Calculated properties

tetragonal WSi2 (I4/mmm), +1% biaxial strain in the (001) plane | GGA-PBEsol | N(E) within ~0.2 eV of E_F 0.084 states/eV per atom | strain energy E_s 4.224 meV per atom | average in-plane stress (σ_xx + σ_yy)/2 (tensile > 0) 5.073 GPa
ordered InP0.2As0.4Sb0.4 (Imm2) | MACE-MPA-0+D3(BJ) (machine-learned potential) | lowest optical-branch frequency at the BZ center (negative for an imaginary mode) 36.00 cm⁻¹
Fe7Ni (P4/mmm), +1.5% shear, axes [110] and [001] | EAM (force field) | strain energy E_s 1.127 meV per atom | σ_shear 2.075 GPa
WMoO6 (P4mm), -2.4% biaxial strain in the (001) plane, other dimensions held | HSE06@PBE | calculated band gap 1.82 eV
ordered WS0.25Se1.75 (P3m1), [11-20] axis strained uniaxially by -1% | HSE06@PBE | calculated band gap 1.15 eV
CaAuBi (F-43m) | PET-MAD-S 1.6 (machine-learned potential) | volume 27.7 Å^3/atom [experiment: volume 26.80 Å³/atom (diffraction)]
rhombohedral chromium(III) chloride, [11-20] axis strained uniaxially by -0.75% | rVV10 | calculated band gap 1.70 eV [experiment: unstrained CrCl3 (R-3): optical gap 1.76 eV (single crystal, low-temperature absorbance)]
SnGe2O6 (C222) | rigid-ion Morse (force field) | volume 19.2 Å^3/atom